| formula | symmetry | system | theory | remark | result | experiment |
|---|---|---|---|---|---|---|
| CsSnAs | P6$_3$mc, #186 | - | DFT (PBEsol) | doubtful | average electronic part of the relative permittivity 11.54; κ$_l$,avg (300 K) 1.311 W/mK; κ$_{ph}$(300 K) perpendicular to the c axis 1.416 W/mK; lattice thermal conductivity κ$_L$ along c at 300 K 1.101 W/mK; isotropic average of the lattice thermal conductivity tensor at 300 K in the absence of isotopic disorder 1.320 W/mK; long-wavelength refractive index n$_∞$ averaged over polarisation directions 3.397 | - |
| Au | Fm-3m | at 4.5 GPa | DFT (PBE) | - | calculated electronic band gap 0.00 eV | Au (Fm-3m) at ambient pressure: band gap 0 eV (a metal, no gap) |
| Ru$_2$IrNi | P3m1, #156 | - | DFT (PBEsol) | - | room-temperature resistivity 9.5 uOhm cm | - |
| Ti$_3$NbH$_8$ | Pm$\bar{3}$m, #221 | - | PET-OMAD-S (machine-learned potential) | - | formation energy from the elements -0.54 eV/atom | - |
| cubic dirubidium sulfide | - | [001] axis strained uniaxially by +1.5% | DFT (r2SCAN) | - | strain energy per atom 0.621 meV atom⁻¹; applied uniaxial stress (σ > 0 for tension) 0.360 GPa | - |
| half-Heusler HfNiSi | - | - | DFT (PBE) | without LO-TO splitting | highest phonon wavenumber at q = 0 (without LO–TO splitting) 294 cm⁻¹ | - |
| TiNbC | P3m1, #156 | - | PET-OMat-S (machine-learned potential) | - | lowest q = 0 optical phonon frequency ν$_{opt}$ (minus sign if imaginary) 201.6 cm⁻¹ | - |
| Ta$_3$TiC$_4$ | Pm$\bar{3}$m, #221 | - | DFT (PBEsol) | - | bulk modulus K 329 GPa | - |
| zinc-blende beryllium monosulfide | F$\bar{4}$3m, #216 | - | PET-OMAD-S (machine-learned potential) | - | VRH Poisson's ratio 0.224; polycrystalline P-wave velocity 8.550 km/s; speed of sound (shear waves, polycrystal) 5.098 km/s; Θ$_D$ (elastic) 694.3 K | - |
| AlB2-type YB2 | P6/mmm | at 8 GPa | DFT (PBEsol) | - | unit cell dimension a 3.226 Å; c 3.770 Å; calculated density 5.401 g/cm3; average nearest-neighbor distance ⟨d$_{NN}$⟩ 2.125 Å; shortest B–neighbor distance in the first coordination shell 1.863 Å; longest center-to-vertex distance in the B coordination polyhedron 1.863 Å | YB2 (AlB2 type, P6/mmm) at ambient pressure: a = 3.304, c = 3.846 Å, density 5.05 g/cm³ (calculated from the unit cell) |
| ScAlN$_2$ | P3m1, #156 | +2.4% biaxial (0001) strain at constant perpendicular cell length | hybrid DFT (HSE06) | - | calculated electronic band gap 4.19 eV | - |
| Ti | Fm-3m | - | DFT (r2SCAN) | - | V/N 17.3 Å³ per atom | Ti (P63/mmc): volume 17.64 Å³/atom (diffraction) |
| Sc$_4$C$_3$ | R$\bar{3}$m, #166 | - | DFT (PBEsol) | - | C33 184.5 GPa; C44 54.12 GPa; VRH Poisson's ratio 0.348; polycrystalline P-wave velocity 7.376 km/s; speed of sound (shear waves, polycrystal) 3.559 km/s; Θ$_D$ (elastic) 476.1 K | - |
| Ba4Cl5F3 | P-43m | - | DFT (PBEsol) | doubtful | directional harmonic mean hole mass ⟨1/m$_h$*⟩⁻¹ 1.848 m₀ | - |
| B19 TiPt | Pmma | - | DFT (PBE) | - | V/N 15.7 Å³ per atom | TiPt (Pm-3m): volume 16.26 Å³/atom (diffraction) |
| WMoN$_2$ | P3m1, #156 | - | r2SCAN+rVV10+SOC | - | DOS within ~0.2 eV of E$_F$ 0.613 states/eV per atom; average Fermi velocity 3.735 10⁵ m/s | - |
| L12 PdCu$_3$ | - | - | DFT (PBEsol) | - | lowest q = 0 optical phonon frequency ν$_{opt}$ (minus sign if imaginary) 152.7 cm⁻¹; electron-phonon mass enhancement parameter λ 0.114; conduction-electron mean free path at 300 K 33.16 nm | - |
| CaPd$_2$P$_2$ | I4/mmm, #139 | - | DFT (r2SCAN) | - | DOS within ~0.2 eV of E$_F$ 0.351 states/eV per atom; directionally averaged bare plasma frequency 5.086 eV; free-carrier plasma energy in the ab plane 4.453 eV; c-axis Drude plasma frequency 6.160 eV; bulk resistivity × MFP, directional mean 13.28 10⁻¹⁶ Ω m²; ρλ figure of merit for basal-plane transport 16.39 10⁻¹⁶ Ω m² | - |
| rock-salt RbBr | Fm-3m | - | DFT (PBEsol) | without LO-TO splitting | highest phonon wavenumber at q = 0 (without LO–TO splitting) 86 cm⁻¹ | RbBr (Fm-3m): highest zone-centre phonon 88 cm⁻¹ (film, far-infrared transmission) |
| HfNbTiN3 | I4mm | - | DFT (r2SCAN) | - | calculated density 9.287 g/cm3; average nearest-neighbor distance ⟨d$_{NN}$⟩ 2.141 Å; unit cell dimension a 3.109 Å; c 13.37 Å; mean Nb-site bond distance (CN = 6) 2.225 Å | - |
| SrCa$_3$ | Pm$\bar{3}$m, #221 | - | DFT (PBE) | - | V/N 45.2 Å³ per atom | - |
| cubic sodium monosulfide | - | - | DFT (PBEsol) | - | effective mass of electrons 0.28 m₀ | - |
| alpha-dilithium oxide | - | - | mBJ | - | effective mass of electrons 0.80 m₀ | - |
| ScAu2 | I4/mmm | - | DFT (r2SCAN) | - | DOS within ~0.2 eV of E$_F$ 0.340 states/eV per atom; average Fermi velocity 6.039 10⁵ m/s; directionally averaged bare plasma frequency 4.591 eV; free-carrier plasma energy in the ab plane 4.784 eV; c-axis Drude plasma frequency 4.179 eV; bulk resistivity × MFP, directional mean 16.47 10⁻¹⁶ Ω m² | - |